DFT results

crystal & space group & case & functional & remark & result & lab value \\
\hline
Pd4Se & P-421c & - & HSE & without LO-TO splitting & highest zone-center phonon 224 cm⁻¹ & - \\
CuRh2 & P-3m1 & - & SCAN & - & volume 13.0 Å³ per atom & - \\
tetragonal Rb2HfBrI5 & I4mm, no. 107 & - & AM05 & - & mean electronic relative permittivity 3.961; long-wavelength refractive index (mean over directions) 1.990; birefringence (extraordinary less ordinary index) -0.045 & - \\
tetragonal KMg4P3 & P4/mmm, no. 123 & - & DFT-LDA & - & formation energy -0.65 eV per atom & - \\
rhombohedral ordered BaGa0.5Al0.5 & R3m, no. 160 & +1.5% (0001) biaxial strain & GGA-PBEsol & - & density of states within about 0.2 eV of the Fermi level 0.710 states/eV per atom; energy relative to the unstrained cell 3.530 meV/atom; mean in-plane stress, positive in tension 0.970 GPa & - \\
monoclinic Cd3Sc3P3SeS2 & Cm, no. 8 & - & PET-OMat-S (machine-learned potential) & - & bulk modulus 56 GPa & - \\
alpha-quartz GeO2 & - & - & GGA-PBEsol & - & static dielectric constant 6.4 & GeO2 (P42/mnm): static permittivity = 14.5 (single crystal, in the basal plane, infrared reflectance) \\
monoclinic Sc4PAsBi2 & P2/m, no. 10 & +1.8% shear deformation between [010] and [001] & GGA-PBEsol & - & lowest optical phonon at the zone centre (negative if imaginary) 64.62 cm⁻¹ & - \\